Simulation summary

## Ca-La compound CaLa5 (P4/mmm, No. 123), (110) facet, 7.7 Å film
r2SCAN results
mean nearest-neighbor separation: 3.529 Å
slab thickness between the outermost nuclei: 5.495 Å
minimum interatomic distance: 3.437 Å

## bismuth selenide (C2/m, No. 12)
rev-vdW-DF2 results
volume: 29.0 Å³ per atom
measured: Bi2Se3 (R-3m): volume = 28.38 Å³/atom (diffraction)

## Ta-Ru-Co compound Ta2RuCo5 (Cmmm, No. 65)
HSE06 results
density of electronic states g(E) within roughly 0.4 eV on either side of the Fermi level: 0.328 states/eV per atom

## AuAl (P4/nmm), (101) surface, 8.8 Å film
HSE06 results
density of electronic states g(E) within roughly 0.2 eV on either side of the Fermi level: 0.333 states/eV per atom